formula & symmetry & functional & remark & formation energy per atom [eV per atom] & expt. \\
\hline
MgZn3Bi2S & P4/mmm & PET-MAD-S 1.6 (machine-learned potential) & - & 0.05 & - \\
GaBiO4 & P3121 & DFT (PBE) & - & -1.04 & - \\
CaSnZnO3 & P4mm & rev-vdW-DF2 & - & -1.81 & - \\
ZrS2 & P-3m1 & DFT-LDA & doubtful: it includes the strain energy of another functional's geometry & -1.70 & formation enthalpy = -569 kJ/mol (trigonal) \\
Ag2TaNbO6 & Fm-3m & DFT (PBEsol) & - & -1.95 & - \\
GaAl3B2N6 & P3m1 & r2SCAN meta-GGA & doubtful: it includes the strain energy of another functional's geometry & -1.01 & - \\
ErCoAl & Amm2 & DFT (PBE) & - & -0.40 & - \\
ScVZn2 & P4/mmm & SevenNet-l3i5 (machine-learned potential) & - & -0.17 & - \\
Mn3FeSiO7 & P63 & PBE+U & - & -2.20 & - \\
ordered FeGe0.5Si0.5 & P-6m2 & AM05 & doubtful: it includes the strain energy of another functional's geometry & -0.27 & - \\
VNiAg & Imm2 & DFT (PBE) & - & 0.17 & - \\
Ca5Ge3H & I4/mcm & PBE+D3(BJ) & - & -0.69 & - \\
Sn2Mo2Se7Te & Pm & PBE+D3(BJ) & - & -0.33 & - \\
ordered In0.5Al1.5O3 & Cm & PW91 & doubtful: it includes the strain energy of another functional's geometry & -2.70 & - \\
Mn2NiAuBi2 & R3m & revPBE & doubtful: it includes the strain energy of another functional's geometry & 0.06 & - \\
TiSiC2 & P63mc & DFT-LDA & - & -0.10 & - \\
Ga5AlSb6 & Pm & DFT-LDA & doubtful: it includes the strain energy of another functional's geometry & -0.14 & - \\
Ga4PbSi & R3m & MACE-MPA-0 (machine-learned potential) & - & 0.13 & - \\
HfGe & Fm-3m & SevenNet-0 (machine-learned potential) & - & -0.59 & - \\
PbSiCSn & Cm & DFT (PBE) & doubtful: it includes the strain energy of another functional's geometry & 0.50 & - \\
LuCuBiI & P3m1 & PET-OMat-S+D3(BJ) (machine-learned potential) & - & -0.18 & - \\
SbTaBr8 & P2/m & SevenNet-0+D3(BJ) (machine-learned potential) & - & -0.99 & - \\
CdPt3 & Pm-3m & PET-OMat-S (machine-learned potential) & - & -0.18 & - \\
MgIn3 & Pm-3m & DFT-LDA & - & -0.07 & - \\
Sr2HfZrO6 & I4/m & DFT (PBEsol) & - & -3.46 & - \\
Cs4SrMn3F12 & R-3m & PBE+U & - & -3.18 & - \\
Fe4N & Pm-3m & DFT (PBEsol) & - & -0.10 & formation enthalpy = -10.9 kJ/mol, or -0.0226 eV per atom (at 298 K) \\
WC-type TaC & P-6m2 & TPSS & doubtful: it includes the strain energy of another functional's geometry & -0.29 & TaC (Fm-3m): formation enthalpy = -143.6 kJ/mol, or -0.7442 eV/atom (298 K) \\
GeTi2O6 & C222 & SevenNet-l3i5 (machine-learned potential) & - & -2.55 & - \\
PbCaTi2O6 & Cmcm & DFT (PBEsol) & - & -2.81 & - \\
CuIn5O8 & F-43m & DFT (PBE) & - & -1.35 & - \\
VMoP2 & P-6m2 & DFT (PBE) & - & -0.48 & - \\